Calculated properties

Calculations on SnSi2O6 (space group C2/c) with DFT-PBEsol yield a shortest center-to-vertex distance in the O coordination polyhedron of 1.608 Å and a maximum first-shell O–neighbour separation r_max of 1.681 Å.

With PBE+D3, we obtain for Ge2SiN4 (space group I-42d) (-1.2% biaxial strain in the (001) plane) a calculated electronic band gap of 2.7 eV.

With PBE+U, we obtain for RbFeGaF6 (space group Imma, No. 74) a mean atomic volume of 16 Å³ per atom.

Calculations on Mg23Eu6Si (space group Fm-3m) with PBE+U yield a lattice constant a of 14.83 Å.

With DFT-PBEsol, we obtain for YTaO4 (space group P2_1, No. 4) ((001) plane strained biaxially by +2.4%, remaining dimensions unchanged) a directionally averaged hole effective mass (harmonic mean) of 1.918 m_0, a strain energy per atom of 18.16 meV atom⁻¹ and an average in-plane stress (tensile positive) of 10.13 GPa.

With Stillinger-Weber (force field), we obtain for cubic ZnS (+0.5% [110] uniaxial strain) a mean atomic volume of 20 Å³ per atom. Experimentally, unstrained ZnS (F-43m) has a volume of 19.84 Å³/atom (diffraction).

With DFT-PBE, we obtain for TiVO4 (space group C2/c, No. 15) a crystallographic density Dx of 4.351 g/cm^3, a mean nearest-neighbour distance of 1.885 Å, a lattice constant a of 9.207 Å, a cell parameter along the b axis of 5.858 Å, a unit-cell parameter c of 9.217 Å and a conventional unit cell angle β of 90.52 degrees.

Calculations on wurtzite InN (space group P63mc) (+1.5% biaxial strain in the (10-10) plane, other dimensions held) with DFT-PBEsol yield a softest optical mode frequency at q = 0 (negative if unstable) of 84.32 cm^-1.